{"compound": "orthorhombic FrCuF3", "space_group": "C222_1, #20", "method": "r²SCAN", "volume per atom [A^3/atom]": 17.9}
{"compound": "triclinic Tl3HgTeO5", "space_group": "P-1, #2", "method": "r2SCAN+rVV10", "volume per atom [A^3/atom]": 19.1}
{"compound": "orthorhombic YBiS3", "space_group": "Pnma, #62", "method": "r2SCAN+D4", "volume per atom [A^3/atom]": 23.2}
{"compound": "cubic Ra2TaMoO6", "space_group": "Fm-3m, #225", "method": "r²SCAN", "volume per atom [A^3/atom]": 14.3}
{"compound": "orthorhombic Lu2Hf2O7", "space_group": "Cmmm, #65", "method": "HSE", "volume per atom [A^3/atom]": 12.6}
{"compound": "Tl2SrGeS4", "space_group": "Cc", "system": "no spin", "method": "r2SCAN+rVV10", "volume per atom [A^3/atom]": 26.4}
{"compound": "hexagonal Sc3Pt4Sn2", "space_group": "P-62m, #189", "method": "r²SCAN", "volume per atom [A^3/atom]": 19.2}
{"compound": "FeNbTe3", "space_group": "P21/m", "method": "r2SCAN+rVV10", "volume per atom [A^3/atom]": 26.8}
{"compound": "orthorhombic CsMnFeSb2", "space_group": "Cmmm, #65", "method": "r²SCAN", "volume per atom [A^3/atom]": 30.3}
{"compound": "tetragonal VWO5", "space_group": "P4/n, #85", "method": "r2SCAN+U", "volume per atom [A^3/atom]": 13.7}
{"compound": "AuCl", "space_group": "Ibam", "method": "r²SCAN", "volume per atom [A^3/atom]": 26.6}
{"compound": "MnZrO3", "space_group": "R3c", "method": "r²SCAN", "volume per atom [A^3/atom]": 12.1}
{"compound": "tetragonal Mg5CdP2N2", "space_group": "P4/mmm, #123", "method": "r2SCAN+rVV10", "volume per atom [A^3/atom]": 14.9}
{"compound": "rhombohedral Li3Mn2Fe3O8", "space_group": "R-3m, #166", "method": "r2SCAN+U", "volume per atom [A^3/atom]": 9.6}
{"compound": "orthorhombic PbO", "space_group": "Pbcm, #57", "measured": "volume 19.08 Å³/atom (diffraction)", "method": "GGA-PBE", "volume per atom [A^3/atom]": 22.4}
{"compound": "Ce3Ni13B2", "space_group": "P6/mmm", "method": "r²SCAN", "volume per atom [A^3/atom]": 12.7}
{"compound": "monoclinic LiMo3Se3", "space_group": "C2/m, #12", "method": "r²SCAN", "volume per atom [A^3/atom]": 21.8}
{"compound": "rhombohedral Ba3Cd2O3S2", "space_group": "R3m, #160", "method": "r2SCAN+rVV10", "volume per atom [A^3/atom]": 23.1}
{"compound": "VMn3Rh4", "space_group": "Im-3m", "method": "r²SCAN", "volume per atom [A^3/atom]": 13.9}
{"compound": "tetragonal KLiMn2As2", "space_group": "P4/nmm, #129", "method": "r²SCAN", "volume per atom [A^3/atom]": 21.4}
{"compound": "tetragonal K2NaVO4", "space_group": "I-4, #82", "method": "r²SCAN", "volume per atom [A^3/atom]": 16.6}
{"compound": "LuCoZnGa4", "space_group": "P4/mmm", "method": "r²SCAN", "volume per atom [A^3/atom]": 16.2}
{"compound": "rhombohedral Sn3Ir2S3", "space_group": "R-3, #148", "method": "r2SCAN+rVV10", "volume per atom [A^3/atom]": 21.0}
{"compound": "cubic KSbF6", "space_group": "Fm-3m, #225", "method": "r²SCAN", "volume per atom [A^3/atom]": 23.2}
{"compound": "cubic RbAg", "space_group": "Pm-3m, #221", "method": "r²SCAN", "volume per atom [A^3/atom]": 38.1}
{"compound": "hexagonal LaNiP", "space_group": "P6_3/mmc, #194", "method": "r²SCAN", "volume per atom [A^3/atom]": 19.2}
{"compound": "monoclinic Rb2KYBr6", "space_group": "P2_1/c, #14", "method": "r2SCAN+rVV10", "volume per atom [A^3/atom]": 36.5}
{"compound": "Ge4P3H7", "space_group": "P1", "method": "r²SCAN", "volume per atom [A^3/atom]": 17.7}
{"compound": "ZrCr2H4", "space_group": "I41/a", "system": "no spin", "method": "r²SCAN", "volume per atom [A^3/atom]": 7.7}
{"compound": "Li2CuW2O8", "space_group": "P-1", "measured": "volume 10.64 Å³/atom (diffraction)", "method": "r²SCAN", "volume per atom [A^3/atom]": 10.7}
{"compound": "Co2(PO4)Cl", "space_group": "I41/amd", "measured": "Co2(PO4)Cl (C2/c): volume 13.02 Å³/atom (diffraction)", "method": "r2SCAN+U+rVV10", "volume per atom [A^3/atom]": 12.8}
{"compound": "Rb2TlPdCl5", "space_group": "Cmcm", "method": "r²SCAN", "volume per atom [A^3/atom]": 28.6}